orthorhombic antiperovskite Ba₃SiO(001) slab, 14.8 Å film
functional: DFT (r2SCAN)
calculated band gap Eg: 0.39 eV
observed: bulk Ba3SiO (orthorhombic inverse perovskite, Pnma): band gap = 0.62 eV (ceramic, 300 K, diffuse reflectance)

ordered Cs₁.₅Rb₀.₅Te (P-4m2, #115), v_Cs⁰ defect (site 2 of 3), 24-atom cell
functional: hybrid DFT (HSE06)
calculated width of the largest electronic gap close to EF: 2.325 eV
cell spin magnetic moment: 1 Bohr magnetons
highest spin moment of any atom: 0.170 Bohr magnetons

Ni₃Si₄(001) slab (C2/m, #12), 13.5 Å film
functional: DFT (r2SCAN)
surface energy: 1.65 J m⁻²

LaNi₄Cu (F-43m, #216), Cd_Cu defect, 1 in 4
functional: DFT (PBEsol)
N(E) within ~0.4 eV of EF: 1.019 states/eV per atom

In₃AsSb₂ (C2/m, #12)
functional: DFT (r2SCAN)
N(E) within ~0.4 eV of EF: 0.349 states/eV per atom

In7NP6 (Imm2), neutral In vacancy (site 3 of 4), 28-atom cell
functional: DFT (PBEsol)
cell spin magnetic moment: 0.905 Bohr magnetons
highest spin moment of any atom: 0.522 Bohr magnetons

U3Cu4Ge4 (C2/m)
functional: DFT (r2SCAN)
N(E) within ~0.4 eV of EF: 0.743 states/eV per atom
spin polarisation of the electronic states near the Fermi level: 73.53 %
highest spin moment of any atom: 2.402 Bohr magnetons

FeNi₆(10-11) slab (R-3, #148), 12.3 Å film
functional: EAM (force field)
surface energy: 2.06 J m⁻²

CaIn₅O₈ (F-43m, #216), v_O⁰ defect (next to 1 Ca and 3 In), 56-atom cell
functional: r2SCAN+D3(BJ)-ATM
N(E) within ~0.4 eV of EF: 0.096 states/eV per atom

Mg₂BeHg₉S₆Te₆ (Cm, #8)
functional: DFT (r2SCAN)
formation energy per atom: -0.38 eV/atom

PdRhSe₃(10-10) slab (R-3, #148), 5.5 Å film
functional: hybrid DFT (HSE06)
remark: doubtful: it includes the strain energy of another functional's geometry
surface energy: 0.71 J m⁻²

Fe₄ZnGa(110) slab (C2/m, #12), 10.5 Å film
functional: BEEF-vdW
remark: doubtful: it includes the strain energy of another functional's geometry
surface energy: 2.33 J m⁻²

RuCd₂C₆N₆ (P-31m, #162), As_N defect, 1 in 18
functional: vdW-DF3-opt1
remark: doubtful: it includes the strain energy of another functional's geometry
substitution energy E_sub: 3.29 eV

La2Pd4InAl (P-3m1)
functional: hybrid DFT (HSE06)
remark: doubtful: it includes the strain energy of another functional's geometry
formation energy per atom: -1.00 eV/atom

BaMg₂AgGa (I4mm, #107)
functional: WC
N(E) within ~0.4 eV of EF: 0.652 states/eV per atom

La2Pt3PdSn2 (P3m1), (11-20) surface, 4.6 Å film
functional: MACE-MPA-0 (machine-learned potential)
surface energy: 0.86 J m⁻²

MgPt₈(110) slab (I4/mmm, #139), 5.9 Å film
functional: DFT (r2SCAN)
average nearest-neighbor distance: 2.707 Å
film thickness measured between the outermost atomic centers: 3.796 Å
shortest interatomic contact: 2.702 Å

VSn₃S₆Se₂ (Cm, #8), Cuᵢ⁰ defect, 24-atom cell, from the pure elements
functional: DFT (r2SCAN)
ΔEf: -1.22 eV

Ga₂SiSe(110) slab (I-42d, #122), 6.0 Å film
functional: DFT-LDA
valence band maximum below the vacuum level: 5.21 eV

UCr₆P₄ (P-6m2, #187)
functional: BEEF-vdW
N(E) within ~0.4 eV of EF: 1.247 states/eV per atom

TiMn4Al (F-43m)
functional: DFT (PBEsol)
volume per atom: 11.9 Å³/atom

Zn₂₆Cd (C2/m, #12)
functional: DFT (r2SCAN)
N(E) within ~0.4 eV of EF: 0.191 states/eV per atom

LiRaFeF₆(11-20) slab (P312, #149), 5.3 Å film
functional: r2SCAN+rVV10
valence band maximum below the vacuum level: 7.11 eV

Si6CGe5 (P1), neutral Si vacancy (site 2 of 3), 36-atom cell, from the pure elements
functional: PET-MAD-S 1.6 (machine-learned potential)
ΔEf: 2.35 eV

orthorhombic stannous selenide (Pnma, #62), two-dimensional (2D) nanosheet, 3 layers
functional: hybrid DFT (HSE06)
valence band maximum below the vacuum level: 4.73 eV
observed: SnSe (orthorhombic (GeS-type, Pnma)): ionisation energy = 4.92 eV ((100) face, XPS secondary cut-off)

Mn₂Pd₃Au₆(100) slab (C2/m, #12), 8.6 Å film
functional: optB86b-vdW
N(E) within ~0.2 eV of EF: 0.428 states/eV per atom
spin polarisation of the electronic states near the Fermi level: -20.67 %
highest spin moment of any atom: 4.064 Bohr magnetons

CoAuIn₃(11-20) slab (P3m1, #156), 4.5 Å film
functional: DFT (PBEsol)
E_vac − EF: 4.29 eV

VPt₃Se₅Te₃ (P3m1, #156), Bi_Pt defect (site 3 of 3), 1 in 9
functional: HSE12
cell spin magnetic moment: 6.009 Bohr magnetons
highest spin moment of any atom: 1.972 Bohr magnetons

Ba₂Ca₃Ag₂(110) slab (C2/m, #12), 4.2 Å film
functional: MS0
E_vac − EF: 2.40 eV

MgTiF6 (R-3), Bi substituting for Mg, 1 in 4
functional: DFT (PBEsol)
cell spin magnetic moment: 1 Bohr magnetons
highest spin moment of any atom: 0.250 Bohr magnetons

Ti₂Nb₃Ru₅, (100)-oriented film, about 13 Å thick ({211} on the underlying cubic axes), with Al for the outermost Ru
functional: HISS
E_vac − EF: 4.36 eV

La2SeS (P4/mmm), Te substituting for S, 1 in 8
functional: PET-MAD-S 1.6 (machine-learned potential)
substitution energy E_sub: 1.27 eV